Calculations on Cr23C6-type B₆Co₂₃ with mBEEF yield an electronic DOS in a window of about ±0.4 eV centered on the Fermi energy of 0.834 states/eV per atom, a spin polarization near the Fermi level of -57.51 % and a maximum atom-resolved spin moment of 2.156 μ_B. Calculations on neutral antisite Al on the Ti sublattice (AlTi) (site 1 of 2) in AlC₂GeTi₄ [#187] (simulation box of 32 atoms) with DFT (PBEsol) yield an electronic DOS in a window of about ±0.4 eV centered on the Fermi energy of 0.383 states/eV per atom. With TM, we obtain for AsPd₂Se [#14] an electronic DOS in a window of about ±0.4 eV centered on the Fermi energy of 0.483 states/eV per atom. With HSE06+D3(BJ), we obtain for W4TeS7 [Pm] an electronic DOS in a window of about ±0.4 eV centered on the Fermi energy of 0.146 states/eV per atom and an energy relative to the composition-weighted average of WTe₂ and WS₂ in their Pmn21 forms of -11.02 meV per atom. With r2SCAN+D3(BJ), we obtain for a Sn substitutional on Bi (SnBi) in platinum bismuth selenide Pt₂BiSe₃ [#166] (on 1 of 4 sublattice sites) an electronic DOS in a window of about ±0.4 eV centered on the Fermi energy of 0.412 states/eV per atom. Calculations on a neutral missing Sn atom (VSn) in tin chromium selenide Sn₂Cr₃Se₈ [#12] (simulation box of 26 atoms) with r2SCAN+rVV10 yield an electronic DOS in a window of about ±0.4 eV centered on the Fermi energy of 0.273 states/eV per atom, a spin polarization near the Fermi level of 40.54 %, a total magnetic moment per cell of 15.31 μ_B and a maximum atom-resolved spin moment of 3.259 μ_B. Calculations on a Ga substitutional on Al (GaAl) (site 3 of 3) in La-Co-Al compound La₂CoAl₈ [#65] (on 1 of 24 sublattice sites) with DFT (r2SCAN) yield an electronic DOS in a window of about ±0.4 eV centered on the Fermi energy of 0.330 states/eV per atom. With optB88-vdW, we obtain for the calcium copper silicide CaCu₂Si [#194] (remark: doubtful) an electronic DOS in a window of about ±0.4 eV centered on the Fermi energy of 0.343 states/eV per atom. With DFT (LDA), we obtain for the iron silicide Fe₂Si [#164] an electronic DOS in a window of about ±0.4 eV centered on the Fermi energy of 0.813 states/eV per atom, a spin polarization near the Fermi level of 6.21 % and a maximum atom-resolved spin moment of 2.391 μ_B. With hybrid DFT (HSE06), we obtain for the scandium sulfide Sc₂S [#186] an electronic DOS in a window of about ±0.4 eV centered on the Fermi energy of 0.722 states/eV per atom. Calculations on a F substitutional on O (FO) in yttrium oxide Y₄O [#221] (on 1 of 8 sublattice sites) with optPBE-vdW yield an electronic DOS in a window of about ±0.4 eV centered on the Fermi energy of 1.186 states/eV per atom. With DFT (r2SCAN), we obtain for a Bi substitutional on Fe (BiFe) in Fe-Ir compound FeIr₃ [#221] (on 1 of 8 sublattice sites) an electronic DOS in a window of about ±0.4 eV centered on the Fermi energy of 0.893 states/eV per atom, a spin polarization near the Fermi level of 23.20 %, a total magnetic moment per cell of 25.89 μ_B and a maximum atom-resolved spin moment of 3.316 μ_B. Calculations on a Ge substitutional on Mo (GeMo) in A15 Mo₃Sn (on 1 of 24 sublattice sites) with DFT (LDA) yield an electronic DOS in a window of about ±0.4 eV centered on the Fermi energy of 0.604 states/eV per atom. Calculations on D019 Ir₃W [#194] with rev-vdW-DF2 yield an electronic DOS in a window of about ±0.4 eV centered on the Fermi energy of 0.572 states/eV per atom. Calculations on a neutral missing Br atom (VBr) in BrCoTe [#59] (simulation box of 24 atoms) with rVV10 yield an electronic DOS in a window of about ±0.4 eV centered on the Fermi energy of 0.698 states/eV per atom, a spin polarization near the Fermi level of -1.16 % and a maximum atom-resolved spin moment of 0.157 μ_B. Calculations on a substitutional Zn impurity (ZnAu) in Au [#229] (on 1 of 54 sublattice sites) with HISS (remark: doubtful) yield an electronic DOS in a window of about ±0.4 eV centered on the Fermi energy of 0.259 states/eV per atom. With r2SCAN+rVV10, we obtain for the nickel gallium oxide Ni₂GaO₄ [#141] an electronic DOS in a window of about ±0.4 eV centered on the Fermi energy of 0.400 states/eV per atom, a spin polarization near the Fermi level of 95.93 % and a maximum atom-resolved spin moment of 1.349 μ_B. With hybrid DFT (HSE06), we obtain for a neutral Ba interstitial in Ba2Au4AlGe3 [P-4m2] (30-atom cell) an electronic DOS in a window of about ±0.4 eV centered on the Fermi energy of 0.362 states/eV per atom. Calculations on neutral antisite Cu on the Pt sublattice (CuPt) (site 3 of 4) in W-Pt-Cu compound WPt₉Cu₂ [#123] (simulation box of 48 atoms) with r2SCAN+SOC yield an electronic DOS in a window of about ±0.4 eV centered on the Fermi energy of 0.832 states/eV per atom. With optB88-vdW, we obtain for neutral antisite Bi on the Au sublattice (BiAu) in palladium gold bismuth antimonide Pd₃AuBi₂Sb₆ [#148] (simulation box of 48 atoms) an electronic DOS in a window of about ±0.4 eV centered on the Fermi energy of 0.417 states/eV per atom. With DFT (PBEsol), we obtain for CuOPU [#129] an electronic DOS in a window of about ±0.4 eV centered on the Fermi energy of 1.176 states/eV per atom, a spin polarization near the Fermi level of 82.96 % and a maximum atom-resolved spin moment of 1.522 μ_B. As measured, it has an ordered moment of 2.42 μB (for U, 2 K, neutron powder diffraction). Calculations on the strontium copper arsenide SrCu₄As₂ [#136] with hybrid DFT (HSE06) yield an electronic DOS in a window of about ±0.4 eV centered on the Fermi energy of 0.141 states/eV per atom. Calculations on a neutral missing Zr atom (VZr) (site 2 of 4) in CMo₄N₇Zr₄ [#6] (simulation box of 32 atoms) with DFT (PBEsol) yield an electronic DOS in a window of about ±0.4 eV centered on the Fermi energy of 0.355 states/eV per atom. With DFT (LDA), we obtain for Se₈SiTa₄ [#216] an electronic DOS in a window of about ±0.4 eV centered on the Fermi energy of 0.562 states/eV per atom. With HISS, we obtain for Ba substituting for Ca in CaNi3Al2 [P6/mmm] (1 in 6) an electronic DOS in a window of about ±0.4 eV centered on the Fermi energy of 0.272 states/eV per atom. Calculations on the Ba-Mg-Ag compound Ba₃MgAg₂ [#123] with PBEsol+D3(BJ) yield an electronic DOS in a window of about ±0.4 eV centered on the Fermi energy of 0.909 states/eV per atom. With DFT (PBEsol), we obtain for MnO₈Sb₂Sn [#65] (remark: not the ground state) an electronic DOS in a window of about ±0.4 eV centered on the Fermi energy of 0.181 states/eV per atom, a spin polarization near the Fermi level of 64.97 % and a maximum atom-resolved spin moment of 3.889 μ_B. Calculations on the sodium ruthenium lead oxide NaRuPb₂O₆ [#14] with hybrid DFT (HSE06) yield an electronic DOS in a window of about ±0.4 eV centered on the Fermi energy of 0.123 states/eV per atom, a spin polarization near the Fermi level of -40.78 % and a maximum atom-resolved spin moment of 1.480 μ_B. Calculations on a neutral O vacancy in Ba2CuO2F2 [I4/mmm] (35-atom cell) with hybrid DFT (HSE06) yield an electronic DOS in a window of about ±0.4 eV centered on the Fermi energy of 0.069 states/eV per atom. Calculations on the titanium manganese selenide Ti₄MnSe₈ [#216] with DFT (r2SCAN) yield an electronic DOS in a window of about ±0.4 eV centered on the Fermi energy of 0.495 states/eV per atom, a spin polarization near the Fermi level of 78.06 % and a maximum atom-resolved spin moment of 4.298 μ_B. With hybrid DFT (HSE06), we obtain for Pt4In7Fe [Fd-3m] (far pair) an electronic DOS in a window of about ±0.4 eV centered on the Fermi energy of 0.350 states/eV per atom, a total magnetic moment per cell of 6.52 μ_B and a maximum atom-resolved spin moment of 3.593 μ_B. Calculations on CoNi5In2 [I4/mmm] with DFT (r2SCAN) yield an electronic DOS in a window of about ±0.4 eV centered on the Fermi energy of 0.819 states/eV per atom, a spin polarization near the Fermi level of -58.96 % and a maximum atom-resolved spin moment of 1.798 μ_B.